Computed values

Task: estimate the vdW-DF2 result for Re<sub>8</sub>V (I4/mmm).
Answer: density of states within about 0.2 eV of the Fermi energy 1.097 states/eV per atom

Task: estimate the rVV10 result for Sr4Hg3Ga (Pmm2).
Answer: density of states within about 0.2 eV of the Fermi energy 0.940 states/eV per atom

Task: estimate the LDA result for MnSTe (P-6m2) (remark: not the ground state).
Answer: density of states within about 0.2 eV of the Fermi energy 0.896 states/eV per atom, spin polarization near the Fermi level -31.79 % and largest single-site spin moment (m<sub>max</sub>) 2.978 μB

Task: estimate the PBEsol result for Pd6S (R-3m).
Answer: density of states within about 0.2 eV of the Fermi energy 0.835 states/eV per atom, isotropic shear modulus μ (Hill approximation) 19.38 GPa, isotropic Young's modulus in the Voigt–Reuss–Hill (VRH) scheme 56.18 GPa, stiffness matrix element C11 226.1 GPa, stiffness matrix element C12 200.5 GPa and stiffness matrix element C13 127.3 GPa

Task: estimate the revTPSS result for Co<sub>2</sub>Si<sub>6</sub>Ti (P-3m1) ((11-20)-plane biaxial strain: -1%).
Answer: density of states within about 0.2 eV of the Fermi energy 0.354 states/eV per atom

Q: What does optB88-vdW give for C<sub>2</sub>GeHf<sub>4</sub>Zn (P-6m2)?
A: The density of states within about 0.2 eV of the Fermi energy is 0.436 states/eV per atom.

Task: estimate the LDA result for CuO<sub>4</sub>SnZn<sub>2</sub> (Imm2) (under 8 GPa pressure).
Answer: density of states within about 0.2 eV of the Fermi energy 0.421 states/eV per atom

Task: estimate the PBEsol result for Cr<sub>3</sub>V<sub>2</sub> (I4/mmm) ((001)-plane biaxial strain: -2%).
Answer: density of states within about 0.2 eV of the Fermi energy 0.626 states/eV per atom, energy difference ΔE with respect to the unstrained lattice 16.08 meV per atom and ⟨σ<sub>∥</sub>⟩ (tension positive) -10.86 GPa

Q: What does r2SCAN give for PdPt<sub>7</sub> (Fm-3m) (under biaxial strain of +2.25% in the (001) plane, other dimensions fixed)?
A: The density of states within about 0.2 eV of the Fermi energy is 1.951 states/eV per atom, the energy difference ΔE with respect to the unstrained lattice is 25.16 meV per atom and the ⟨σ<sub>∥</sub>⟩ (tension positive) is 10.80 GPa.

Task: estimate the PBEsol result for GaSb (I-4m2).
Answer: density of states within about 0.2 eV of the Fermi energy 0.382 states/eV per atom, average v<sub>F</sub> 12.25 10⁵ m/s and energy difference ΔE with respect to the wurtzite phase 118.5 meV per atom

Task: estimate the optB88-vdW result for CHf (Fm-3m) (at the lattice parameters of TiC).
Answer: density of states within about 0.2 eV of the Fermi energy 0.123 states/eV per atom

Task: estimate the HISS result for Bi<sub>3</sub>FeLa<sub>2</sub>Rh<sub>4</sub> (P-4m2) (remark: not the ground state).
Answer: density of states within about 0.2 eV of the Fermi energy 0.344 states/eV per atom, spin polarization near the Fermi level 13.73 % and largest single-site spin moment (m<sub>max</sub>) 3.443 μB

Task: estimate the HISS+SOC result for ordered LaCuAl<sub>0.5</sub>Ga<sub>2.5</sub> (Amm2) (uniaxial strain ∥ [001]: +2.4%).
Answer: density of states within about 0.2 eV of the Fermi energy 0.259 states/eV per atom

Q: What does vdW-DF-cx give for AuBa<sub>2</sub>CoN (P4/mmm) ((001)-plane biaxial strain: -0.5%)?
A: The density of states within about 0.2 eV of the Fermi energy is 0.469 states/eV per atom.

Measurements on unstrained BaMn2Ge2 (I4/mmm) find an ordered moment of 3.6 μB (for Mn, 2 K, neutron diffraction).
Task: estimate the r2SCAN result for BaMn2Ge2 (I4/mmm) (-2% biaxial strain in the (001) plane).
Answer: density of states within about 0.2 eV of the Fermi energy 0.646 states/eV per atom, spin polarization near the Fermi level -16.81 % and largest single-site spin moment (m<sub>max</sub>) 2.786 μB

Q: What does r2SCAN+rVV10 give for Nb5CN4 (R-3m) (remark: doubtful)?
A: The density of states within about 0.2 eV of the Fermi energy is 0.444 states/eV per atom.

Q: What does BLYP give for NbRuTa<sub>2</sub>Zr<sub>2</sub> (C2/m)?
A: The density of states within about 0.2 eV of the Fermi energy is 0.843 states/eV per atom.

Q: What does WC give for Ag<sub>2</sub>Al<sub>3</sub>Cu (P3m1) (remark: doubtful)?
A: The density of states within about 0.2 eV of the Fermi energy is 0.250 states/eV per atom.

Task: estimate the TM result for Ag5Sn2 (P-1) (+1.6% biaxial strain in the (010) plane).
Answer: density of states within about 0.2 eV of the Fermi energy 0.320 states/eV per atom

Q: What does OFR2 give for ordered Ba<sub>0.5</sub>Sr<sub>0.5</sub>FeO<sub>3</sub> (P4/mmm) (under +4.5% shear between [001] and [100])?
A: The density of states within about 0.2 eV of the Fermi energy is 0.217 states/eV per atom and the largest single-site spin moment (m<sub>max</sub>) is 2.995 μB.

Task: estimate the HSE06 result for Ni3Sn4 (C2/m) (-3.6% uniaxial strain along [100], other dimensions held) (remark: doubtful: the average over energy may be far from the value at the Fermi level itself, and can even change the other way).
Answer: density of states within about 0.2 eV of the Fermi energy 0.305 states/eV per atom

Measurements on unstrained Ni (fcc, Fm-3m) find an ordered moment of 0.6 μB (for Ni, 0 K, neutron diffraction).
Q: What does r2SCAN give for hcp Ni (P6<sub>3</sub>/mmc) (uniaxial strain ∥ [0001]: +1.5%)?
A: The density of states within about 0.2 eV of the Fermi energy is 1.772 states/eV per atom, the average v<sub>F</sub> is 2.452 10⁵ m/s, the spin polarization near the Fermi level is -84.39 % and the largest single-site spin moment (m<sub>max</sub>) is 0.764 μB.

Task: estimate the PBEsol result for AgAuIn<sub>2</sub>Pd<sub>2</sub> (P3m1) (under biaxial strain of +3% in the (0001) plane, other dimensions fixed).
Answer: density of states within about 0.2 eV of the Fermi energy 0.399 states/eV per atom and ⟨σ<sub>∥</sub>⟩ (tension positive) 8.281 GPa

Q: What does BLYP give for Al<sub>5</sub>CuRh<sub>4</sub> (P4/mmm)?
A: The density of states within about 0.2 eV of the Fermi energy is 0.243 states/eV per atom.